First-principles data

| crystal | space group | system | theory | remark | ω_max(Γ) [1/cm] | lab value |
|---|---|---|---|---|---|---|
| GeS | R3m | (0001) biaxial strain, ε∥ = -4.5%, ε⊥ = 0 | RPBE | doubtful: it relaxed to a cell whose proportions differ from the given one's by over 8%; without LO-TO splitting | 239 | - |
| CdMn2ZnS4 | Pm | - | MACE-MPA-0 (machine-learned potential) | not the ground state; without LO-TO splitting | 297 | - |
| α-Li₂O | - | - | PBE | without LO-TO splitting | 522 | highest zone-centre phonon 520 cm⁻¹ (antifluorite, powder, Raman spectroscopy) |
| Al3P2As | I-4m2 | - | PBE+D3(BJ) | without LO-TO splitting | 445 | - |
| AlBN₂ | R3m | - | PBEsol | without LO-TO splitting | 1022 | - |
| Al₂GaScN₄ | Cm | - | MACE-MPA-0 (machine-learned potential) | without LO-TO splitting | 683 | - |
| Os | P6₃/mmc | - | PBE | without LO-TO splitting | 214 | - |
| ReWS₂Te₂ | P6̄m2 | - | optB88-vdW | without LO-TO splitting | 394 | - |
| CdI2-type HfSe₂ | - | under an applied pressure of 1 GPa | PET-OMat-S+D3(BJ) (machine-learned potential) | without LO-TO splitting | 224 | - |
| TaSbO5 | Cmmm | - | PBEsol | without LO-TO splitting | 1013 | - |
| AlSb | F4̄3m | - | PBE | without LO-TO splitting | 304 | highest zone-centre phonon 319 cm⁻¹ (infrared reststrahlen reflectivity) |
| ordered ZnSe₀.₇₅Te₀.₂₅ | P3m1 | - | Stillinger-Weber (force field) | without LO-TO splitting | 327 | - |
| L12 Fe₃Pt | Pm3̄m | - | EAM (force field) | without LO-TO splitting | 262 | - |
| Sn₂ZnMgO₆ | R3 | - | r2SCAN+rVV10 | without LO-TO splitting | 642 | - |
| WSe₂ | - | two-dimensional structure, in-plane εxx = εyy = +0.5% | GFN1-xTB (tight binding) | without LO-TO splitting | 308 | - |
| Pb₃S₂Se | P3̄m1 | - | AM05 | without LO-TO splitting | 228 | - |
| Be3La2P4 | P-6m2 | - | PET-OMAD-S (machine-learned potential) | without LO-TO splitting | 703 | - |
| trigonal Te | P3121 | +1% uniaxial strain along [11-20] | PBE+D3 | without LO-TO splitting | 127 | unstrained Te (P3121): highest zone-centre phonon 141.2 cm⁻¹ (powder, Raman) |
| SnCs₂I₆ | Fm3̄m | uniaxially strained by +2% along [001] | PBEsol | without LO-TO splitting | 158 | - |
| SnZrSr₂O₆ | Amm2 | - | rigid-ion Morse (force field) | doubtful; without LO-TO splitting | 918 | - |
| NiCo₂Pt | P4/mmm | - | EAM (force field) | without LO-TO splitting | 282 | - |
| CuAu-ordered In₀.₅Ga₀.₅Sb | - | - | LDA | without LO-TO splitting | 208 | - |
| Ni₆Fe₅Mn | P4/mmm | - | MACE-MPA-0 (machine-learned potential) | without LO-TO splitting | 254 | - |
| ordered CdTe₀.₅S₀.₅ | P4̄m2 | - | PBE | without LO-TO splitting | 218 | - |
| CO₂ | C2/c | - | PBEsol | without LO-TO splitting | 1365 | CO2 (alpha-CO2 (cubic), Pa-3): highest zone-centre phonon 2344 cm⁻¹ (film, 65 K, infrared transmission spectroscopy) |
| InSc₅N₆ | P2/m | - | r²SCAN | without LO-TO splitting | 653 | - |
| ordered Ga₀.₁₂₅Al₀.₈₇₅P | Pm | uniaxially strained by -2% along [010] | PBEsol | without LO-TO splitting | 440 | - |
| ordered In₀.₅Al₀.₅N | P3m1 | uniaxially strained by -4.5% along [0001] | PBEsol | without LO-TO splitting | 733 | - |
| diamond-cubic Ge | - | - | WC | without LO-TO splitting | 286 | highest zone-centre phonon 300.7 cm⁻¹ (diamond, single crystal, 298 K, Raman scattering) |
| rock-salt CsCl | - | - | WC | without LO-TO splitting | 95 | CsCl (Pm-3m): highest zone-centre phonon 101 cm⁻¹ (film, far-infrared transmission) |
| Sn₈AuCo | C222 | - | PBEsol | without LO-TO splitting | 197 | - |
| AlCoMoTi | Pmmm | (010) biaxial strain, ε∥ = +3%, ε⊥ = 0 | PBE | without LO-TO splitting | 341 | - |